HSE06 run on cinnabar HgTe, +1% biaxial strain parallel to (0001) finished: theoretical min. direct gap = 1.355 eV [experimental value: unstrained HgTe (F-43m): band gap 0 eV (a semimetal, at an unstated temperature)]
LDA run on InTe, 2D slab, +2% equibiaxial in-plane strain finished: E_vac − E_VBM = 5.53 eV
r2SCAN+D3(BJ) run on Lu2Bi2AsCl in P3m1, at 1 GPa finished: atomic volume = 27.3 A^3/atom
r2SCAN run on Hf2TiCN2 in Imm2, +0.75% biaxial strain parallel to (001) finished: lattice constant a = 3.185 angstrom, length of lattice vector b = 4.523 angstrom, cell parameter along the c axis = 9.438 angstrom, crystal density = 10.87 g cm⁻³, mean NN distance = 2.216 angstrom, smallest first-neighbour distance of nitrogen = 2.220 angstrom
PBE run on RuPdNi2Si8 in P4/mmm finished: crystal density = 5.246 g cm⁻³, mean NN distance = 2.388 angstrom, lattice constant a = 5.563 angstrom, cell parameter along the c axis = 5.622 angstrom, average distance from the Pd site to its 8 nearest neighbors = 2.486 angstrom
r2SCAN run on GeSi2C2Sn in Cm finished: average DOS within approximately ±0.2 eV of the Fermi level = 0.050 states/eV per atom
r2SCAN run on IrWO5 in Amm2 finished: lattice constant a = 3.780 angstrom, length of lattice vector b = 3.930 angstrom, cell parameter along the c axis = 12.39 angstrom, crystal density = 8.225 g cm⁻³, mean NN distance = 1.894 angstrom, smallest first-neighbour distance of oxygen = 1.787 angstrom
r2SCAN+D3(BJ)-ATM run on cubic SrCl2 finished: lowest ω_opt(Γ) (< 0 if imaginary) = 144.5 cm-1, mean high-frequency relative permittivity = 2.787, isotropically averaged refractive index n(λ → ∞) = 1.669, birefringence (ne − no) = 0.000 [experimental value: electronic permittivity 2.72 (fluorite, low temperature), refractive index 1.65 (at 589 nm)]
HSE06 run on GeP, 2D slab, +2.25% equibiaxial in-plane strain finished: electron affinity = 3.76 eV
PBEsol run on Pb3Sn2TiO9 in Pm finished: orientationally averaged effective hole mass (harmonic average) = 0.813 m_0
LDA run on CoMo in Pm-3m (remark: doubtful) finished: atomic volume = 12.6 A^3/atom
AM05 run on Cd2AsI in P3m1 finished: formation enthalpy = -0.24 eV/atom
MACE-MPA-0 (machine-learned potential) run on ordered Ge0.5Si0.5O2 in Cc finished: relative energy vs. the Cm ordering with 75% heteroatomic pairs = -5.007 meV atom⁻¹
PBEsol run on Ca2MgH4P2O10 in P-1, -2% biaxial strain parallel to (001) finished: atomic volume = 9.4 A^3/atom [experimental value: unstrained Ca2MgH4P2O10 (P-1): volume 9.77 Å³/atom (diffraction)]
HSE06@PBE run on K2AgBi in Cmcm, -1.5% uniaxial strain along [100] finished: theoretical band-gap energy = 1.20 eV
PET-OMAD-S (machine-learned potential) run on TaNb2P3 in Fdd2 finished: atomic volume = 15.5 A^3/atom